Computed values

PBEsol+DMFT gives LaRuGe in P4/nmm a largest screened d-shell local moment in the paramagnetic phase of 0.057 Bohr magnetons, a largest unscreened (instantaneous) d-shell local moment of 1.484 Bohr magnetons and a quasi-particle mass in units of the bare band mass of 1.055.
Stillinger-Weber (force field) predicts that Cd4ZnSTe4 in R3m (-1.5% biaxial strain in the (11-20) plane) has an atomic volume of 30.3 Å³ per atom.
DFT-HSE06 gives CdHgZn2Se4 in Cm a computed minimum direct band gap of 1.292 eV.
MS2 gives VP in P63/mmc (started as wurtzite) an atomic volume of 16.6 Å³ per atom. Experiment gives it a volume of 13.62 Å³/atom (diffraction).
DFT-PBEsol gives FrLuO2 in P63/mmc an E_form of -2.58 eV/atom.
DFT-PBEsol predicts that RbSrSb in P4/nmm has a lowest zone-centre optic mode frequency (negative when imaginary) of 30.23 cm^-1.
DFT-r2SCAN gives AlGaS2Te in Cc (remark: doubtful) a harmonic average of the effective mass of holes over crystal directions of 1.729 m0.
DFT-r2SCAN gives Au2SbTe in P-6m2 (remark: doubtful) a mean carrier speed at the Fermi energy of 9.007 10⁵ m/s.
r2SCAN+rVV10 predicts that CdPbBr6 in R-3 has an E_form of -0.89 eV/atom.
LDA (VWN) gives NbF4 in I4/mmm a computed energy band gap of 0.00 eV.
DFT-PBEsol gives In4As2PSb in I-4 an E_form of -0.15 eV/atom.
rigid-ion Morse (force field) predicts that hexagonal Gd2O3 in P-3m1 (+2.25% shear strain between [1-100] and [0001]) has a strain energy per atom of 1.364 meV atom⁻¹ and a shear component of the stress tensor of 1.308 GPa.
r2SCAN-L predicts that TaRh2Ni in P4/mmm has an E_form of -0.50 eV/atom.
PET-OMAD-S+D3(BJ) (machine-learned potential) predicts that Zr2N2Se in P63/mmc (-1% biaxial strain in the (0001) plane) has an atomic volume of 14.4 Å³ per atom.
rVV10 gives 3R graphite (C) (+2.25% shear strain between [1-100] and [11-20]) a lowest zone-centre optic mode frequency (negative when imaginary) of 859.6 cm^-1.
r2SCAN+rVV10 gives Sn2Hg3Se2Te3 in R3m an atomic volume of 27.2 Å³ per atom.